Calculated properties

When ordered YInSe₁.₅S₁.₅ [#8] is calculated with HSE06+D3(BJ), the V/N is 25.9 A^3/atom.

We ran GGA-PBEsol on As2 Cr3 O2 Sr2 [#119] and found that its V/N is 16.0 A^3/atom.

When Be2 Mg3 Se5 [#160] is calculated with r²SCAN, the V/N is 22.5 A^3/atom.

When Au2 Bi1 Cs1 K3 Sb1 [#6] is calculated with SevenNet-l3i5 (machine-learned potential) (remark: doubtful: it relaxed to a cell whose proportions differ from the given one's by over 8%), the V/N is 38.7 A^3/atom.

When Pb5Se4Te [R-3m] is calculated with HSE, the V/N is 30.4 A^3/atom.

When Zr2TaNbO8F2 [P2] (+2.25% biaxial strain in the (001) plane) is calculated with r²SCAN, the V/N is 13.7 A^3/atom.

When Li1 Na1 Se4 Si1 Zn1 [#7] is calculated with GGA-PBEsol, the V/N is 24.5 A^3/atom.

We ran MACE-MPA-0 (machine-learned potential) on Cr1 Na1 S4 Ti1 [#8] (external pressure of 10 GPa) and found that its V/N is 16.8 A^3/atom.

As measured, SnF4 (I4/mmm) has a volume of 13.01 Å³/atom (diffraction). We ran rVV10 on tin(IV) fluoride [#217] (remark: doubtful: two programs disagree under rVV10) and found that its V/N is 13.8 A^3/atom.

We ran LDA on Ag2 F4 Zn1 [#82] and found that its V/N is 19.3 A^3/atom.

We ran GGA-PBEsol on ordered Mg₀.₄Cd₀.₆Se [#119] and found that its V/N is 27.4 A^3/atom.

When Si5C [Imm2] (at 6 GPa) is calculated with MS-B86bl, the V/N is 15.7 A^3/atom.

When InBiO2 [P63/mmc] (-1.2% biaxial strain in the (11-20) plane) is calculated with r²SCAN+SOC, the V/N is 16.6 A^3/atom.

We ran GGA-PBEsol on Ba1 Ga1 [#12] and found that its V/N is 37.2 A^3/atom.

We ran r²SCAN on Pb1 Sb1 Ti2 Zr2 [#107] and found that its V/N is 21.1 A^3/atom.

When K2 Na2 S3 Se1 Zr1 [#8] is calculated with GGA-PBEsol (remark: doubtful: the cells may differ in a second way, such as a distortion that only some of them made, so their differences needn't come from the stated change), the V/N is 34.7 A^3/atom.

We ran PET-OMAD-S (machine-learned potential) on B1 Ga1 In2 P4 [#25] and found that its V/N is 20.0 A^3/atom.

We ran SevenNet-l3i5+D3(BJ) (machine-learned potential) on Ba2 Cu1 Ni1 O4 [#12] ((001) biaxial strain, ε = -2%) and found that its V/N is 15.4 A^3/atom.

We ran HSE on ordered YSe₀.₅S₀.₅ [#160] and found that its V/N is 22.5 A^3/atom.

We ran PBEsol+D3(BJ) on Cl2 H5 N1 [#44] and found that its V/N is 12.9 A^3/atom.

When Fe1 Ni2 Ru1 Y4 [#139] is calculated with HSE, the V/N is 19.2 A^3/atom.

We ran HSE on Ca1 F6 Sn1 [#225] and found that its V/N is 18.8 A^3/atom.

We ran GGA-PBEsol on Be1 Cd3 Se3 Te1 [#160] and found that its V/N is 26.2 A^3/atom.

We ran GGA-PBEsol on Cd1 Pb3 S4 [#12] and found that its V/N is 24.1 A^3/atom.